With the RPA on the volume (on r2SCAN's orbitals), we obtain for Li$_{6}$Zr$_{2}$O$_{7}$ (space group C2/c) an equilibrium volume V$_{0}$ within the random phase approximation (RPA) of 10.40 Å³ per atom. Experiment gives Li6Zr2O7 (C2/c) a volume of 10.46 Å³/atom (diffraction).
Calculations on InAl2As3 (space group Cc) with DFT-HSE06 yield a computed minimum direct band gap of 2.04 eV.
Calculations on LiPt$_{7}$(110) surface (space group Fm$\bar{3}$m) with DFT-r2SCAN yield a workfunction of 5.0 eV.
With DFT-HSE06, we obtain for chalcopyrite CuGaS$_{2}$ (space group I$\bar{4}$2d) a formation energy per atom of -0.7 eV/atom.
Calculations on ScSe$_{5}$ (space group P$\bar{1}$) with diffusion Monte Carlo on cohesion (with LDA's fixed nodes, against r2SCAN) yield a diffusion Monte Carlo correction to the cohesive energy of -0.07 eV/atom.
With r2SCAN+rVV10, we obtain for ZnAs$_{2}$(110) surface (space group P2$_{1}$/c) a surface energy σ of 0.6 J m-2.
Calculations on WMn$_{2}$B$_{4}$ (space group Immm) with DFT-r2SCAN yield a G of 210 GPa and a Young's modulus E of 502 GPa.
With DFT-r2SCAN, we obtain for Ti$_{3}$NbAl$_{2}$C$_{2}$ (space group P3m1) a bulk modulus K of 158 GPa.